Computed values

Q: What does GW (G0W0 from LDA) give for rock-salt sodium bromide (Fm-3m) (-2% uniaxial strain along [001])?
A: The computed Eg^dir is 6.579 eV.
Measurements on unstrained NaBr (NaCl structure, Fm-3m) find a band gap of 7.5 eV.

Task: estimate the HSE06@PBE result for BN (boron nitride) (F-43m) (+2% biaxial strain in the (111) plane).
Answer: computed Eg^dir 10.19 eV
As measured, BN (hexagonal (layered), P63/mmc) has a smallest direct gap of 6.42 eV (film, 300 K, photocurrent excitation spectroscopy).

Task: estimate the GGA-PBEsol result for rutile germanium(IV) oxide (-2.4% biaxial strain in the (001) plane).
Answer: computed Eg^dir 1.833 eV
Experiment gives unstrained GeO2 (rutile, P42/mnm) a band gap of 4.68 eV.

Task: estimate the PBEsol+D3(BJ) result for NaAlSi (F-43m).
Answer: computed Eg^dir 1.504 eV